Calculated properties

| compound | symmetry | experimental value | theory | V/N [Å3/atom] |
|---|---|---|---|---|
| VB | #225 | VB (Cmcm): volume = 9.43 Å³/atom (diffraction) | LDA | 9.3 |